Computed values

V2S2SeTe in P3m1
functional: PBE+D3(BJ)
cell volume per atom: 19 Å3/atom

CoRh2 in Fm-3m
functional: PBEsol
cell volume per atom: 15 Å3/atom

Ca6SiGeO2 in Imm2, +1.6% uniaxial strain along [100]
functional: PBE
cell volume per atom: 21 Å3/atom

rock salt titanium mononitride in Fm-3m, -2.4% uniaxial strain along [111]
functional: MEAM (force field)
cell volume per atom: 9 Å3/atom
measured: unstrained TiN (Fm-3m): volume 9.49 Å³/atom (diffraction)

silver(I) chloride (AgCl) in P63mc
functional: GFN1-xTB (tight binding)
cell volume per atom: 28 Å3/atom
measured: AgCl (Fm-3m): volume 21.33 Å³/atom (diffraction)

CuAu-ordered InGaSb2
functional: PBE
cell volume per atom: 34 Å3/atom

double perovskite Ca2TiSiO6
functional: PBEsol
cell volume per atom: 10 Å3/atom
measured: volume 10.17 Å³/atom (diffraction)

shandite-type Co3Sn2S2, no spin
functional: LDA+U
cell volume per atom: 14 Å3/atom
measured: Co3Sn2S2 (R-3m): volume 15.54 Å³/atom (diffraction)

Li2ZrWO6 in R3, -1.5% biaxial strain in the (0001) plane
functional: PBEsol
cell volume per atom: 10 Å3/atom

Pt5InP in P4/mmm, -0.5% biaxial strain in the (110) plane
functional: PBE
cell volume per atom: 16 Å3/atom

CoNiAl in Cm
functional: PBE
cell volume per atom: 12 Å3/atom

lanthanum yttriate (LaYO3) in P3m1, -1.2% uniaxial strain along [1-100]
functional: SevenNet-0 (machine-learned potential)
cell volume per atom: 15 Å3/atom

Ta3As5 in Pmmm
functional: PBE
cell volume per atom: 17 Å3/atom

vanadia (V2O5) in Pmm2
functional: MACE-MPA-0 (machine-learned potential)
cell volume per atom: 11 Å3/atom
measured: V2O5 (Pmmn): volume 12.80 Å³/atom (292 K, diffraction)

Cu2InGaSe4 in I-42m
functional: PBE
cell volume per atom: 24 Å3/atom

TaNbC2 in P-6m2
functional: PET-MAD-S 1.6 (machine-learned potential)
cell volume per atom: 13 Å3/atom

Pb4C3Ge in P-4m2
functional: PBEsol
cell volume per atom: 21 Å3/atom

Mg in Fm-3m
functional: PET-OMat-S (machine-learned potential)
cell volume per atom: 23 Å3/atom
measured: Mg (P63/mmc): volume 23.24 Å³/atom (diffraction)

hexagonal diamond elemental silicon in P63/mmc, +2.4% uniaxial strain along [1-100]
functional: SCAN
cell volume per atom: 20 Å3/atom
measured: unstrained Si (Fd-3m): volume 20.02 Å³/atom (diffraction)

PbGe in F-43m
functional: PET-OMat-S (machine-learned potential)
cell volume per atom: 34 Å3/atom

GeSi2N4 in Cc, +0.5% biaxial strain in the (010) plane
functional: GFN1-xTB (tight binding)
cell volume per atom: 11 Å3/atom

Sc3InN4 in Pmmm
functional: PBEsol
cell volume per atom: 12 Å3/atom

strontium hafnium oxide (SrHfO3) in Imma
functional: PBE
cell volume per atom: 14 Å3/atom

AlB3As4 in Imm2
functional: GFN1-xTB (tight binding)
remark: doubtful: it relaxed to a cell whose proportions differ from the given one's by over 8%
cell volume per atom: 17 Å3/atom